First-principles data

Cs3AgTe (space group P63/mmc, no. 194)
functional: HSE06
calculated energy band gap: 2.00 eV

KCuP2S6 (space group P1, no. 1)
functional: r2SCAN
calculated energy band gap: 1.97 eV

Sr2CO4 (space group Pnma, no. 62)
functional: GW (G0W0 from r2SCAN)
calculated energy band gap: 8.41 eV

actinium oxyfluoride (AcOF) (space group R-3m, no. 166)
functional: r2SCAN+rVV10
calculated energy band gap: 4.29 eV

kesterite copper manganese tin selenide
functional: r2SCAN
calculated energy band gap: 0.25 eV
experiment: band gap = 0.88 eV (kesterite, direct)

rubidium metaarsenite (RbAsO2) (space group Pbcm, no. 57)
functional: DD-r2SCANH with spin-orbit coupling
calculated energy band gap: 6.66 eV

Li7N2Br (space group Cmmm, no. 65)
functional: r2SCAN+rVV10
calculated energy band gap: 2.06 eV

MnPd2O4 (space group I41/amd, no. 141)
functional: r2SCAN+U
calculated energy band gap: 0.45 eV

K2CuSbSe4 (space group C2, no. 5)
functional: r2SCAN+rVV10
calculated energy band gap: 0.99 eV

γ-triphosphorus pentanitride (space group Imm2, no. 44)
functional: HSE06
calculated energy band gap: 4.13 eV
experiment: P3N5 (amorphous): optical gap = 5.1 eV (film, approximate value)

infinite-layer SrFeO2
functional: HSE06
calculated energy band gap: 1.79 eV

beryllium carbonate (BeCO3) (space group P3121, no. 152)
functional: PBE0
calculated energy band gap: 8.90 eV

PtIBr (space group P21/c, no. 14)
functional: HSE06
calculated energy band gap: 2.31 eV

KLuTe2 (space group P-3m1, no. 164)
functional: HSE06
calculated energy band gap: 2.14 eV

LuAgSe2 (space group P-421m, no. 113)
functional: HSE06
calculated energy band gap: 1.88 eV

matlockite (lead chlorofluoride) (space group P4/nmm, no. 129)
functional: DD-r2SCANH with spin-orbit coupling
calculated energy band gap: 5.06 eV
experiment: optical gap = 4.59 eV (single crystal, transmission edge)

Cs2KCl (space group I-42d, no. 122)
functional: PBE
calculated energy band gap: 0.00 eV

Cs2AgBaCl6 (space group Fm-3m, no. 225)
functional: HSE06
calculated energy band gap: 0.89 eV

TmPt2Si2 (space group P4/nmm, no. 129)
functional: PBE
remark: 4f levels left out
calculated energy band gap: 0.00 eV

MnCrMoO6 (space group P42nm, no. 102)
functional: r2SCAN+U
calculated energy band gap: 0.62 eV

NiMnFeO4 (space group Imma, no. 74)
functional: r2SCAN+U
calculated energy band gap: 0.24 eV

AgZnVS4 (space group I-4, no. 82)
functional: HSE06
calculated energy band gap: 1.29 eV

ScWC2 (space group R-3m)
functional: PBE
calculated energy band gap: 0.00 eV

Ca5In2Te3Cl10 (space group R-3m, no. 166)
functional: HSE06
calculated energy band gap: 0.00 eV

CsAuTe2 (space group P4/mbm, no. 127)
functional: HSE06
calculated energy band gap: 1.32 eV

RbAgTe (space group P63/mmc)
functional: HSE06
calculated energy band gap: 1.32 eV

CuSe3Br (space group Pmna, no. 53)
functional: HSEsol
calculated energy band gap: 2.00 eV
experiment: CuSe3Br (phase not stated): optical gap = 2.0 eV (single crystal, 298 K, approximate value, spectral reflectance)

strontium carbonate (SrCO3) (space group P212121, no. 19)
functional: HSE06
calculated energy band gap: 6.86 eV

potassium tin iodide (KSnI3) (space group Pnma, no. 62)
functional: DD-r2SCANH with spin-orbit coupling
calculated energy band gap: 1.65 eV

BeAlBO4 (space group I212121, no. 24)
functional: HSE06
calculated energy band gap: 7.91 eV

Ba3Ga4O9 (space group C2, no. 5)
functional: r2SCAN
calculated energy band gap: 3.37 eV

thallium selenite (Tl2SeO3) (space group P-3m1, no. 164)
functional: HSE06
calculated energy band gap: 3.23 eV